ordered ZnGa₀.₅Al₁.₅O₄ (R3̄m)
functional: PBEsol
calculated smallest direct gap: 3.545 eV

disilver telluride (F4̄3m), 1 GPa
functional: PBE
volume: 24.0 Å³ per atom
experiment: Ag2Te (P21/c) at ambient pressure: volume = 22.58 Å³/atom (295 K, diffraction)